DFT results

Compound  Space group  Case  Functional  Result  experimental value
KSe  No. 189  -  HSE06@PBE  calculated minimum direct band gap 2.254 eV  -
InGaSeTe  No. 160  biaxial ε_∥ = -1.2%, (0001) plane  PBE+D3(BJ)  strain energy 2.287 meV atom⁻¹; average in-plane normal stress (+ tensile, − compressive) -1.008 GPa  -
B2 ZrRu  -  -  PBE  atomic volume 17.5 Å3/atom  volume 17.21 Å³/atom (diffraction)
Mn9Zn7Sb8  No. 225  -  PBE  largest atomic spin magnetic moment 2.580 Bohr magnetons  -
Ta2Si3Ge  No. 38  -  PET-OMAD-S (machine-learned potential)  atomic volume 14.8 Å3/atom  -
SrC2N2Se2  No. 15  -  r2SCAN  average distance from the Se site to its first coordination shell 1.777 Å  -
CoCuGe2  Pnnm  -  PET-OMat-S (machine-learned potential)  VRH shear modulus G 39.60 GPa; Hill Young's modulus E_H 107.5 GPa  -
CaCd2Zn3O6  No. 156  -  PET-OMat-S (machine-learned potential)  elastic stiffness constant C11 132.4 GPa; elastic stiffness constant C12 75.08 GPa; elastic stiffness constant C13 75.45 GPa; elastic stiffness constant C33 167.2 GPa; elastic stiffness constant C44 -32.42 GPa  -
Tl2Ga2Se3Te  No. 156  -  PET-OMAD-S+D3(BJ) (machine-learned potential)  minimum optical phonon frequency ω_min at the Γ point (imaginary modes negative) 20.20 cm⁻¹  -
NaCuSe  P4/nmm  +1% uniaxial strain along [110]  CHGNet 0.3.0 (machine-learned potential)  atomic volume 19.2 Å3/atom  unstrained NaCuSe (P4/nmm): volume 19.11 Å³/atom (diffraction)
In5P2As3  No. 44  -  WC  atomic volume 27.6 Å3/atom  -
PdPt2  No. 71  in the unit cell of PdNi2  WC  DOS near E_F (about ±0.2 eV) 1.274 states/eV per atom; Fermi velocity averaged over the Fermi surface 4.504 10⁵ m/s  -
FeNiGeSi  No. 4  -  PBE  cell parameter a 4.545 Å; cell length b 4.595 Å; c-axis lattice parameter 4.566 Å; density ρ 7.498 g/cm3; mean nearest-neighbour (NN) spacing 2.344 Å; angle β between the conventional lattice vectors a and c 91.10 degrees  -
KTaO2S  P4/mmm  -  GW (G₀W₀@PBE)  calculated minimum direct band gap 1.964 eV  -
NaReO4  No. 88  biaxial ε_∥ = +3.6%, (001) plane  PBEsol  atomic volume 14.5 Å3/atom  -
HfZr2WF12  No. 166  uniaxially strained by -1.5% along [1-100]  PET-OMat-S (machine-learned potential)  strain energy 0.003 meV atom⁻¹; uniaxial stress (tension positive) 0.027 GPa  -
Fe3Ni  No. 221  in the unit cell of Fe3Pd  PBEsol  net magnetization 2.16 μB per atom  -
Ta3Mg  No. 223  -  r2SCAN  minimum optical phonon frequency ω_min at the Γ point (imaginary modes negative) 33.58 cm⁻¹  -
Sc2TaBiN4  P-6m2  +3% uniaxial strain along [1-100], other dimensions held  PBE  mean nearest-neighbour (NN) spacing 2.270 Å; shortest Ta–neighbor distance in the first coordination shell 2.253 Å; longest Ta bond length in the first coordination shell 2.311 Å  -
GeI2  P42/mnm  -  PBE  atomic volume 38.3 Å3/atom  GeI2 (P-6m2): volume 32.94 Å³/atom (diffraction)
HfTi3  No. 44  uniaxially strained by +2.4% along [100]  PBEsol  DOS near E_F (about ±0.2 eV) 1.117 states/eV per atom; Fermi velocity averaged over the Fermi surface 2.567 10⁵ m/s; strain energy 3.223 meV atom⁻¹; uniaxial stress (tension positive) 2.097 GPa  -
Ta2Nb3MoC6  No. 156  -  PET-OMat-S (machine-learned potential)  elastic stiffness constant C44 200.4 GPa  -
Cu2NF  No. 115  biaxial ε_∥ = -1.6%, (001) plane  PBE  calculated energy gap 0.00 eV  -
Ta2CN  No. 187  uniaxial ε_[0001] = +2.4%, ε_⊥ = 0  PBE  mean nearest-neighbour (NN) spacing 2.270 Å; shortest C–neighbor distance in the first coordination shell 2.263 Å; longest C bond length in the first coordination shell 2.263 Å  -